- MnP-type molybdenum monoarsenide: r²SCAN (remark: metallic, and in good metals electrons carry most of the heat) electronic thermal conductivity by Wiedemann Franz at 300 K 13 W/(m K), bulk over shear modulus 2.07, longitudinal sound speed 5.81 km/s, transverse sound speed 3.15 km/s, mean sound speed 3.52 km/s, Debye temperature 413 K, minimum lattice thermal conductivity 1.0 W/(m K)
- Ta2VMo3 (space group P4/mmm): r²SCAN (remark: metallic, and in good metals electrons carry most of the heat) electronic thermal conductivity by Wiedemann Franz at 300 K 120 W/(m K), bulk over shear modulus 3.54, longitudinal sound speed 5.18 km/s, transverse sound speed 2.34 km/s, mean sound speed 2.64 km/s, Debye temperature 313 K, minimum lattice thermal conductivity 0.87 W/(m K)
- NbTi₂Zn₃ (space group #123): r²SCAN (remark: metallic, and in good metals electrons carry most of the heat) electronic thermal conductivity by Wiedemann Franz at 300 K 28 W/(m K), bulk over shear modulus 1.79, longitudinal sound speed 5.72 km/s, transverse sound speed 3.24 km/s, mean sound speed 3.60 km/s, Debye temperature 430 K, minimum lattice thermal conductivity 1.1 W/(m K)
- beta-Sn (space group I41/amd): r²SCAN (remark: metallic, and in good metals electrons carry most of the heat) electronic thermal conductivity by Wiedemann Franz at 300 K 69 W/(m K), bulk over shear modulus 2.13, longitudinal sound speed 3.51 km/s, transverse sound speed 1.89 km/s, mean sound speed 2.11 km/s, Debye temperature 208 K, minimum lattice thermal conductivity 0.44 W/(m K); vs experiment: longitudinal speed of sound = 3.32 km/s (polycrystal, 295 K), transverse speed of sound = 1.67 km/s (polycrystal, 295 K), Debye temperature = 196 K (calorimetric)
- Sc4TiN5 (space group I4/mmm): r²SCAN (remark: metallic, and in good metals electrons carry most of the heat) electronic thermal conductivity by Wiedemann Franz at 300 K 24 W/(m K), bulk over shear modulus 1.27, longitudinal sound speed 10.1 km/s, transverse sound speed 6.27 km/s, mean sound speed 6.91 km/s, Debye temperature 927 K, minimum lattice thermal conductivity 2.6 W/(m K)
- PS₂Sc₃ (space group #71): r²SCAN (remark: metallic, and in good metals electrons carry most of the heat) electronic thermal conductivity by Wiedemann Franz at 300 K 39 W/(m K), bulk over shear modulus 1.54, longitudinal sound speed 7.37 km/s, transverse sound speed 4.35 km/s, mean sound speed 4.82 km/s, Debye temperature 546 K, minimum lattice thermal conductivity 1.3 W/(m K)
- Al₂ScSi₂ (space group #164): r²SCAN (remark: metallic, and in good metals electrons carry most of the heat) electronic thermal conductivity by Wiedemann Franz at 300 K 47 W/(m K), bulk over shear modulus 1.85, longitudinal sound speed 7.32 km/s, transverse sound speed 4.10 km/s, mean sound speed 4.56 km/s, Debye temperature 514 K, minimum lattice thermal conductivity 1.2 W/(m K)
- MnFeCo2 (space group P4/mmm): r²SCAN (remark: metallic, and in good metals electrons carry most of the heat) electronic thermal conductivity by Wiedemann Franz at 300 K (PBEsol) 99 W/(m K), bulk over shear modulus 1.60, longitudinal sound speed 6.51 km/s, transverse sound speed 3.80 km/s, mean sound speed 4.21 km/s, Debye temperature 555 K, minimum lattice thermal conductivity 1.5 W/(m K)
- GeNiPd (space group #129): r²SCAN (remark: metallic, and in good metals electrons carry most of the heat) electronic thermal conductivity by Wiedemann Franz at 300 K 63 W/(m K), bulk over shear modulus 3.07, longitudinal sound speed 5.10 km/s, transverse sound speed 2.43 km/s, mean sound speed 2.73 km/s, Debye temperature 342 K, minimum lattice thermal conductivity 0.98 W/(m K)
- Au₃Ge₄Sr₂Zn (space group #115): r²SCAN (remark: metallic, and in good metals electrons carry most of the heat) electronic thermal conductivity by Wiedemann Franz at 300 K 24 W/(m K), bulk over shear modulus 3.18, longitudinal sound speed 3.55 km/s, transverse sound speed 1.67 km/s, mean sound speed 1.88 km/s, Debye temperature 202 K, minimum lattice thermal conductivity 0.50 W/(m K)
- GeV₇ (space group #200): r²SCAN (remark: metallic, and in good metals electrons carry most of the heat) electronic thermal conductivity by Wiedemann Franz at 300 K 8.0 W/(m K), bulk over shear modulus 2.11, longitudinal sound speed 6.88 km/s, transverse sound speed 3.71 km/s, mean sound speed 4.14 km/s, Debye temperature 520 K, minimum lattice thermal conductivity 1.4 W/(m K)
- C₇Nb₁₀ (space group #12): r²SCAN (remark: metallic, and in good metals electrons carry most of the heat) electronic thermal conductivity by Wiedemann Franz at 300 K 10 W/(m K), bulk over shear modulus 1.72, longitudinal sound speed 7.43 km/s, transverse sound speed 4.25 km/s, mean sound speed 4.72 km/s, Debye temperature 598 K, minimum lattice thermal conductivity 1.6 W/(m K)
- LaMnSi₂ (space group #63): r²SCAN (remark: metallic, and in good metals electrons carry most of the heat) electronic thermal conductivity by Wiedemann Franz at 300 K (PBEsol) 2.8 W/(m K), bulk over shear modulus 1.37, longitudinal sound speed 5.63 km/s, transverse sound speed 3.42 km/s, mean sound speed 3.78 km/s, Debye temperature 417 K, minimum lattice thermal conductivity 0.95 W/(m K)
- MgTiRuRh (space group F-43m): r²SCAN (remark: metallic, and in good metals electrons carry most of the heat) electronic thermal conductivity by Wiedemann Franz at 300 K 65 W/(m K), bulk over shear modulus 2.24, longitudinal sound speed 6.02 km/s, transverse sound speed 3.18 km/s, mean sound speed 3.56 km/s, Debye temperature 435 K, minimum lattice thermal conductivity 1.2 W/(m K)
- Sc2Se (space group Cmcm): r²SCAN (remark: metallic, and in good metals electrons carry most of the heat) electronic thermal conductivity by Wiedemann Franz at 300 K 12 W/(m K), bulk over shear modulus 1.70, longitudinal sound speed 5.59 km/s, transverse sound speed 3.21 km/s, mean sound speed 3.57 km/s, Debye temperature 376 K, minimum lattice thermal conductivity 0.84 W/(m K)
- AuC₂GaV₄ (space group #187): r²SCAN (remark: metallic, and in good metals electrons carry most of the heat) electronic thermal conductivity by Wiedemann Franz at 300 K 29 W/(m K), bulk over shear modulus 1.75, longitudinal sound speed 6.41 km/s, transverse sound speed 3.65 km/s, mean sound speed 4.06 km/s, Debye temperature 527 K, minimum lattice thermal conductivity 1.5 W/(m K)
- Al₂Cu₂HfPd₂Zr (space group #115): r²SCAN (remark: metallic, and in good metals electrons carry most of the heat) electronic thermal conductivity by Wiedemann Franz at 300 K 20 W/(m K), bulk over shear modulus 3.93, longitudinal sound speed 4.86 km/s, transverse sound speed 2.12 km/s, mean sound speed 2.39 km/s, Debye temperature 284 K, minimum lattice thermal conductivity 0.81 W/(m K)
- tetrataenite (FeNi): r²SCAN (remark: metallic, and in good metals electrons carry most of the heat) electronic thermal conductivity by Wiedemann Franz at 300 K (PBEsol) 270 W/(m K), bulk over shear modulus 2.35, longitudinal sound speed 6.00 km/s, transverse sound speed 3.13 km/s, mean sound speed 3.50 km/s, Debye temperature 466 K, minimum lattice thermal conductivity 1.4 W/(m K); vs experiment: FeNi (alloy, Fm-3m): Debye temperature = 419 K (from elastic constants, from low-temperature single-crystal elastic constants)
- Nb2MoRu (space group Fm-3m): r²SCAN (remark: metallic, and in good metals electrons carry most of the heat) electronic thermal conductivity by Wiedemann Franz at 300 K 64 W/(m K), bulk over shear modulus 2.23, longitudinal sound speed 6.26 km/s, transverse sound speed 3.32 km/s, mean sound speed 3.71 km/s, Debye temperature 436 K, minimum lattice thermal conductivity 1.1 W/(m K)
- Cu₂LaNi (space group #160): r²SCAN (remark: metallic, and in good metals electrons carry most of the heat) electronic thermal conductivity by Wiedemann Franz at 300 K 28 W/(m K), bulk over shear modulus 3.17, longitudinal sound speed 4.09 km/s, transverse sound speed 1.93 km/s, mean sound speed 2.17 km/s, Debye temperature 247 K, minimum lattice thermal conductivity 0.65 W/(m K)
- CMo₂PrSi₂ (space group #123): r²SCAN (remark: metallic, and in good metals electrons carry most of the heat) electronic thermal conductivity by Wiedemann Franz at 300 K (PBEsol) 18 W/(m K), bulk over shear modulus 1.74, longitudinal sound speed 6.78 km/s, transverse sound speed 3.87 km/s, mean sound speed 4.30 km/s, Debye temperature 506 K, minimum lattice thermal conductivity 1.3 W/(m K)
- GaIY (space group #164): r2SCAN+rVV10 (remark: metallic, and in good metals electrons carry most of the heat) electronic thermal conductivity by Wiedemann Franz at 300 K (PBEsol + spin-orbit coupling) 10 W/(m K), bulk over shear modulus 1.53, longitudinal sound speed 3.40 km/s, transverse sound speed 2.01 km/s, mean sound speed 2.23 km/s, Debye temperature 217 K, minimum lattice thermal conductivity 0.44 W/(m K)
- Al₄PtSi (space group #166): r²SCAN (remark: metallic, and in good metals electrons carry most of the heat) electronic thermal conductivity by Wiedemann Franz at 300 K 49 W/(m K), bulk over shear modulus 2.56, longitudinal sound speed 5.58 km/s, transverse sound speed 2.83 km/s, mean sound speed 3.17 km/s, Debye temperature 363 K, minimum lattice thermal conductivity 0.93 W/(m K)
- Pt5ZnP (space group P4/mmm): r²SCAN (remark: metallic, and in good metals electrons carry most of the heat) electronic thermal conductivity by Wiedemann Franz at 300 K 39 W/(m K), bulk over shear modulus 2.93, longitudinal sound speed 4.48 km/s, transverse sound speed 2.17 km/s, mean sound speed 2.44 km/s, Debye temperature 294 K, minimum lattice thermal conductivity 0.81 W/(m K)